Computed values

G0W0 from r2SCAN run on barium triselenide in P-421m, tetragonal finished: theoretical QP gap at the G0W0 level = 2.28 eV; vs measured: band gap 1.6 eV (powder, optical absorption edge)
G0W0 from r2SCAN run on xenotime YPO4 in I41/amd finished: theoretical QP gap at the G0W0 level = 9.29 eV; vs measured: optical gap 8.55 eV (powder, 7 K, exciton peak in VUV luminescence excitation spectrum)
G0W0 from r2SCAN run on Ca3Ti2O7 in I4/mmm, tetragonal, atoms: as cut finished: theoretical QP gap at the G0W0 level = 3.91 eV; vs measured: Ca3Ti2O7 (Cmc21): band gap 3.94 eV (single crystal, 300 K, optical absorption)
G0W0 from r2SCAN run on CdAl4P4Se in Cm, monoclinic finished: theoretical QP gap at the G0W0 level = 2.88 eV
G0W0 from r2SCAN run on MoSb2O6 in C2/m, monoclinic finished: theoretical QP gap at the G0W0 level = 3.06 eV
G0W0 from r2SCAN run on Cs2CdSe2 in Ibam finished: theoretical QP gap at the G0W0 level = 3.60 eV
G0W0 from r2SCAN run on orthorhombic GeS in Pnma finished: theoretical QP gap at the G0W0 level = 1.86 eV; vs measured: band gap 1.77 eV (298 K)
G0W0 from r2SCAN run on cubic BTO finished: theoretical QP gap at the G0W0 level = 3.34 eV; vs measured: band gap 3.41 eV (thermal gap from high-temperature equilibrium conductivity (above 600 C), conductivity minimum vs PO2)
G0W0 from r2SCAN run on tin(IV) selenide in I-42d, tetragonal, atoms: as cut finished: theoretical QP gap at the G0W0 level = 2.25 eV; vs measured: SnSe2 (phase not stated): band gap 1.0 eV (indirect, bulk)
G0W0 from r2SCAN run on In2GeSe in I-42d, against: InP finished: theoretical QP gap at the G0W0 level = 0.40 eV
G0W0 from r2SCAN run on Y3GaO6 in Cmc21, orthorhombic finished: theoretical QP gap at the G0W0 level = 6.03 eV; vs measured: band gap 5.49 eV (powder, UV-visible absorption)
G0W0 from r2SCAN run on Nd4O4S3 in Amm2, orthorhombic (remark: 4f levels left out) finished: theoretical QP gap at the G0W0 level = 3.82 eV